rhombohedral In3Al4P4As3 (R3m), in the unit cell of In3Al4P4Sb3 / DFT-PBEsol (remark: without LO-TO splitting) / top zone-centre optical mode 400 cm-1
monoclinic silver aluminum indium oxide Ag2AlInO4 (C2/m) / DFT-PBEsol (remark: doubtful: it relaxed to a cell whose proportions differ from the given one's by over 8%) / atomic volume 12.8 Å³/atom
tetragonal manganese germanide Mn3Ge (I4/mmm), under biaxial strain of +1% in the (100) plane, other dimensions fixed / DFT (r2SCAN) (remark: not the ground state) / minimum optical phonon frequency ω_min at the Γ point (imaginary modes negative) 197.7 cm-1
rhombohedral vanadium lead oxide VPbO2 (R-3m), under uniaxial strain of +3% in the [1-100] direction, other dimensions fixed / hybrid DFT (HSE06) (remark: doubtful) / strain energy Es -1.879 meV/atom
Li3Mg2BiO6 (C2/m) / DFT (r2SCAN) / theoretical density 5.214 g cm⁻³ / average nearest-neighbor distance 2.116 Å / unit cell dimension a 5.286 Å / unit-cell edge length b 9.170 Å / length of lattice vector c 5.219 Å / β (conventional cell) 109.5 deg
orthorhombic Ba2Au2In intermetallic (Immm) / DFT (r2SCAN) / theoretical density 8.413 g cm⁻³ / average nearest-neighbor distance 3.169 Å / unit cell dimension a 4.719 Å / unit-cell edge length b 6.710 Å / mean bond length between the Au site and its 10 nearest neighbours 3.330 Å
BaSrPd2Ag (C2) / GAM / atomic volume 28.9 Å³/atom
tetragonal In3BN2P2 (P-4m2) / rev-vdW-DF2 / atomic volume 17.2 Å³/atom
alpha-NaFeO2-type SrHfN2 / DFT-PBEsol / Voigt–Reuss–Hill shear modulus 123.7 GPa / Young's modulus (Voigt–Reuss–Hill average) 298.7 GPa / C11 342.4 GPa / C12 83.88 GPa / C13 78.81 GPa
rock-salt zirconium(IV) carbide, under uniaxial strain of +2% in the [111] direction, other dimensions fixed / rev-vdW-DF2 / calculated E_gap 0.00 eV
orthorhombic barium copper oxide Ba2CuO3 (Immm) / DFT (r2SCAN) / minimum optical phonon frequency ω_min at the Γ point (imaginary modes negative) 89.15 cm-1
cubic lead tin oxide Pb3SnO (Pm-3m) / MACE-MPA-0 (machine-learned potential) / formation energy from the elements -0.37 eV per atom
hexagonal zinc indium gallium oxide Zn4InGaO7 (P63/mmc), under biaxial strain of +2.4% in the (0001) plane, other dimensions fixed / hybrid DFT (HSE06) / calculated E_gap 2.64 eV [experimental value: Zn4InGaO7 (amorphous): optical gap = 2.85 eV (298 K, nominal target composition, film Zn content differs, Tauc plot)]
Sc2SnSi3O11 (P1) / r2SCAN+rVV10 / formation energy from the elements -2.92 eV per atom
tetragonal potassium gallium selenide KGaSe2 (I-42d) / PET-OMAD-S (machine-learned potential) / atomic volume 28.3 Å³/atom
trigonal beryllium cadmium zinc sulfide Be2CdZnS4 (P3m1) / hybrid DFT (HSE06) / conduction-band effective mass 0.33 m₀
orthorhombic SnGeO4 (Cmmm) / DFT (r2SCAN) / unit cell dimension a 6.428 Å / unit-cell edge length b 6.544 Å / length of lattice vector c 3.043 Å / theoretical density 6.623 g cm⁻³ / average nearest-neighbor distance 1.921 Å
tetragonal Ti2Si3C5 (I-4m2) / DFT (r2SCAN) / hole conductivity effective mass (directional harmonic mean) 0.669 m₀
hexagonal tin magnesium selenide SnMgSe2 (P63mc), under uniaxial strain of +1.6% in the [1-100] direction, other dimensions fixed / rVV10 (remark: without LO-TO splitting) / top zone-centre optical mode 286 cm-1
tetragonal Ga3P2Sb (I-4m2), (001) biaxial strain, ε = +1.6% / DFT (r2SCAN) (remark: doubtful: the differences between the cells may be largely numerical noise or rounding) / minimum optical phonon frequency ω_min at the Γ point (imaginary modes negative) 64.97 cm-1
tetragonal In2GaAsSb2 (I-4m2) / DFT (LDA) / formation energy from the elements -0.14 eV per atom
monoclinic Sr2Mg3CdIn2Sn2 (C2) / PET-OMAD-S (machine-learned potential) / atomic volume 27.0 Å³/atom
Ba3V2O8 (R-3m), +1.5% uniaxial strain along [1-100], other dimensions held / r2SCAN+D3(BJ)-ATM+SOC / strain energy Es 1.241 meV/atom / uniaxial stress σ (positive in tension) 1.654 GPa
α-quartz silicon(IV) oxide / DFT (r2SCAN) / transverse elastic wave velocity in the polycrystal 4.119 km s⁻¹ / θD from the mean sound velocity 574.8 K [experimental value: transverse speed of sound = 4.05 km/s (Voigt-Reuss-Hill average of measured elastic constants), Debye temperature = 572 K (α, calorimetric, from low-temperature specific heat)]
rhombohedral SrIrCuZn intermetallic (R3m), under uniaxial strain of -1.5% in the [1-100] direction, other dimensions fixed / PBEsol+SOC / D(E) averaged from about 0.2 eV below to about 0.2 eV above EF 0.444 states/eV per atom / mean Fermi velocity ⟨vF⟩ 4.433 10⁵ m/s
hexagonal TiSe (titanium(II) selenide) (P63/mmc), under uniaxial strain of -0.5% in the [0001] direction / DFT (r2SCAN) / D(E) averaged from about 0.2 eV below to about 0.2 eV above EF 0.644 states/eV per atom / mean Fermi velocity ⟨vF⟩ 2.342 10⁵ m/s / strain energy Es 0.306 meV/atom / uniaxial stress σ (positive in tension) -0.918 GPa
Y3Au2In (P4/mmm) / DFT-PBEsol / D(E) averaged from about 0.2 eV below to about 0.2 eV above EF 0.664 states/eV per atom / Voigt–Reuss–Hill shear modulus 32.24 GPa / Young's modulus (Voigt–Reuss–Hill average) 85.40 GPa / C11 111.4 GPa / C12 63.27 GPa / C13 68.44 GPa
monoclinic calcium zinc germanide CaZn2Ge2 (C2/m), in the unit cell of SrZn2Ge2 / DFT (r2SCAN) / average nearest-neighbor distance 2.683 Å / mean bond length between the Ca site and its 16 nearest neighbours 3.389 Å
orthorhombic tantalum niobium antimonide Ta2NbSb (Ama2) / DFT-PBEsol / formation energy from the elements -0.21 eV per atom
rhombohedral Pt3STe3Se2 (R3) / PET-OMat-S (machine-learned potential) (remark: doubtful: it includes the strain energy of another functional's geometry) / ΔH_mix relative to Pt3SSe5 (R3) and Pt3STe5 (R3) 8.086 meV/atom
monoclinic Li2CrOBr5 (Cm) / DFT-PBEsol (remark: doubtful) / hole conductivity effective mass (directional harmonic mean) 1.692 m₀
orthorhombic cobalt manganese nickel boride Co2MnNiB2 (Fmm2) / MACE-MPA-0 (machine-learned potential) / minimum optical phonon frequency ω_min at the Γ point (imaginary modes negative) 138.3 cm-1